Simulation summary

Heusler Ni2NbGa (Fm-3m)
functional: B3LYP
volume: 14 Å³ per atom

iridium triarsenide (Im-3, no. 204)
functional: DFT (r2SCAN)
volume: 19 Å³ per atom
lab value: volume 18.97 Å³/atom (diffraction)

B2 TiCo (Pm-3m)
functional: MACE-MPA-0 (a learned potential that was trained on PBE), at its own relaxed structure and not DFT's
volume: 13 Å³ per atom

Pb2(VO)3(SeO3)5 (Pnma, no. 62)
functional: revPBE
remark: it relaxed far from the starting structure
volume: 17 Å³ per atom
lab value: volume 14.74 Å³/atom (293 K, diffraction)